Simulation summary

In the lab, BaZnSbF (P4/nmm) shows a volume of 24.08 Å³/atom (293 K, diffraction). With r²SCAN, we obtain for BaZnSbF (space group P4/nmm) a volume per atom of 24 Å³/atom.
Calculations on K2LiScSb2 (space group P-4m2) with PBE0 yield a computed min. direct gap of 2.88 eV and a mass density of 3.26 g cm⁻³.
Calculations on Hf(HPO3)2 (space group P-3m1) with r²SCAN+rVV10 yield a mass density of 4.18 g cm⁻³, an energy relative to competing phases of -20 meV/atom and an E_coh of 5.59 eV/atom.
Calculations on CdFe2S4 (space group I-4) with r²SCAN yield a mass density of 3.70 g cm⁻³ and an E_coh of 3.76 eV/atom.
Calculations on elpasolite Rb2NaNiF6 with r²SCAN+U yield a volume per atom of 15 Å³/atom.
With r²SCAN, we obtain for RbScBr3 (space group P63/mmc) a formation energy of -1.9 eV/atom.
With PET-OMATPES scaled to r²SCAN, in a cluster expansion on structures that the potential relaxed and DFT didn't, we obtain for L12 MnNi3 a disordering temperature T_dis (DFT-scaled MLIP-CE) of 2410 K, a T for full site disorder (MLIP-based CE, DFT-scaled) of 2460 K, an antisite concentration at 1000 K from a DFT-scaled cluster expansion of a machine-learned potential of 0.1 % and an ordering energy ΔE_ord (CE of a machine-learned interatomic potential, with scaling to DFT) of 117 meV/atom.
With r²SCAN+U, we obtain for CdNi4Mn7F24 (space group P312) a mass density of 4.42 g cm⁻³ and an energy relative to competing phases of 29 meV/atom.
In experiments on NiMn2O4 (phase not stated), the saturation moment per atom is 0.05 μB (4.2 K, cation distribution parameter y = 0.74). Calculations on nickel manganite (space group P4122) with HSE06 yield a net magnetic moment μ of 0.9 μ_B/atom.
Calculations on Bi3SbF12 (space group Pm) with r²SCAN yield a net magnetic moment μ of 0.0 μ_B/atom.
Calculations on beryllium carbonate (space group Ama2) with HSE06 yield a computed E_gap of 7.8 eV.
With r²SCAN, we obtain for KUAsS (space group P4/nmm) a maximum local magnetic moment of 1.93 μB, a magnetic polarization J of 0.17 T, a spin polarization ratio at the Fermi energy (absolute value) of 100 % and a ferromagnetic stabilization energy relative to the lowest competing magnetic order of 20 meV per magnetic atom.
With r²SCAN, we obtain for NpRu2Si (space group Fm-3m) a net magnetic moment μ of 0.8 μ_B/atom.
With PBE, we obtain for YCo4As3 (space group P4/mmm) a net magnetic moment μ of 0.1 μ_B/atom.
With r²SCAN, we obtain for InSnPN4 (space group I-4) a net magnetic moment μ of 0.0 μ_B/atom.
With DD-r²SCANH with spin-orbit coupling, we obtain for wolframite-type zinc tungstate an excess of the smallest direct bandgap over the fundamental bandgap at the DD-r2SCANH level of 0.04 eV.